Calculations on CuAuC8N6 [Cm] with r²SCAN+D3(BJ) (remark: doubtful: it relaxed to a cell whose proportions differ from the given one's by over 8%) yield an energy of formation of 0.48 eV/atom. When FeTiO3 (R-3) is measured, the formation enthalpy is -1237 kJ/mol, or -2.565 eV/atom (298 K, Kubaschewski's thermochemical tables). With HSE06, we obtain for ilmenite (FeTiO3) an energy of formation of -2.57 eV/atom. With r²SCAN+SOC, we obtain for InGa3PSb3 [P3m1] an energy of formation of -0.19 eV/atom. As measured, TiN (Fm-3m) has a formation enthalpy of -338 kJ/mol (rock-salt (B1), 293 K). Calculations on rock-salt titanium nitride with HSE06 (remark: doubtful: it includes the strain energy of another functional's geometry) yield an energy of formation of -1.87 eV/atom. Calculations on Cu5Y [F-43m, no. 216] with optB86b-vdW yield an energy of formation of -0.19 eV/atom. With PBEsol, we obtain for Zr2AuGa [P4/mmm] an energy of formation of -0.59 eV/atom. Calculations on Sc3YC2Se2 [P3m1, no. 156] with SevenNet-0 (machine-learned potential) yield an energy of formation of -1.22 eV/atom. Calculations on ZnHgCd2SeS3 [Pmm2, no. 25] with HSE06 yield an energy of formation of -0.68 eV/atom.